Simulation summary

| Compound | Space group | Case | Theory | Remark | Result | measured |
|---|---|---|---|---|---|---|
| NbPd | P4/nmm | - | PBEsol+SOC | - | formation energy per atom -0.29 eV/atom | - |
| Cd6SSe2Te3 | P3m1 | - | PET-OMAD-S (machine-learned potential) | - | formation energy per atom -0.45 eV/atom | - |
| BaTeSe₂ | P4mm | - | HSE03 | - | avg. Fermi velocity vF 4.371 10⁵ m/s | - |
| ordered La₂S₂Te₀.₅Se₀.₅ | C2/m | - | SCAN+rVV10 | - | formation energy per atom -2.32 eV/atom | - |
| K₆B₂AsP₃ | P1 | - | DFT-r2SCAN | - | cell volume per atom 29.5 Å³/atom | - |
| CdZn₂Te₃ | P3m1 | at 1.5 GPa | PBEsol+D3(BJ) | - | cell volume per atom 28.8 Å³/atom | - |
| ScNi₅ | F-43m | - | WC | doubtful: it includes the strain energy of another functional's geometry | formation energy per atom -0.25 eV/atom | - |
| AgGaSe₂ | P-4m2 | +2.4% uniaxial strain along [110] | HSE12 | - | theoretical lowest direct bandgap 1.196 eV | unstrained AgGaSe2 (I-42d): band gap = 1.79 eV (single crystal, 80 K, optical absorption edge) |
| MnCo2Sn | Fm-3m | - | PET-OMat-S (machine-learned potential) | - | softest optical mode frequency at q = 0 (negative if unstable) 203.4 cm-1 | - |
| InHfSb | P4/nmm | - | DFT-HSE06 | without LO-TO splitting | highest phonon wavenumber at q = 0 (without LO–TO splitting) 176 cm-1 | - |
| β-cristobalite SiO2 | I-42d | -2% uniaxial strain along [110] | r2SCAN+rVV10 | - | cell volume per atom 14.1 Å³/atom | unstrained SiO2 (P3221): volume = 12.56 Å³/atom (diffraction) |
| In2GaAlAs4 | P-4m2 | - | BEEF-vdW | without LO-TO splitting | highest phonon wavenumber at q = 0 (without LO–TO splitting) 340 cm-1 | - |
| ordered Ta₀.₅Nb₀.₅Ge₀.₅Si₁.₅ | P4mm | - | HSEsol | - | cell volume per atom 14.6 Å³/atom | - |
| Rh3Cu6In2Sn | C2/m | - | MACE-MPA-0 (machine-learned potential) | - | B0 142 GPa | - |
| Ta₂MoCO₂ | Pm | - | DFT-r2SCAN | - | density of states within about 0.2 eV of the Fermi energy 0.476 states/eV per atom; ħω_p (directional average) 3.317 eV; bulk resistivity × MFP, directional mean 15.75 10⁻¹⁶ Ω m² | - |
| InPd₅As | P4/mmm | - | DFT-PBEsol | - | softest optical mode frequency at q = 0 (negative if unstable) 90.29 cm-1 | - |